Simulation summary

DFT-PBEsol gives In2B2PAs3 [Cm] (-0.75% isotropic strain within the (010) plane) a volume of 19.2 Å³ per atom.
DFT-r2SCAN predicts that C4H12I4N2 [P-1] (P = 1.5 GPa) has a volume of 13.6 Å³ per atom. As measured, C4H12I4N2 (P-1) at ambient pressure has a volume of 14.31 Å³/atom (85 K, diffraction).
DFT-r2SCAN gives intermetallic Pt3Ni4 [Immm] (ferromagnetic configuration) a volume of 12.8 Å³ per atom.
PET-OMAD-S (machine-learned potential) gives intermetallic In8Ga3 [C2/m] (remark: doubtful: it relaxed to a cell whose proportions differ from the given one's by over 8%) a volume of 23.6 Å³ per atom.
vdW-DF-C09 gives the platinum silver fluoride PtAgF4 [C2/m] a volume of 15.0 Å³ per atom.
DFT-PBEsol predicts that intermetallic Fe2Ni3Cu [P4/mmm] (+1.5% isotropic strain within the (110) plane) has a volume of 10.9 Å³ per atom.
DFT-r2SCAN gives intermetallic Rh5Pt4 [I4/mmm] (+0.75% [110] uniaxial strain) a volume of 14.5 Å³ per atom.
optPBE-vdW predicts that Ga4Al4Sb5As3 [P3m1] has a volume of 27.9 Å³ per atom.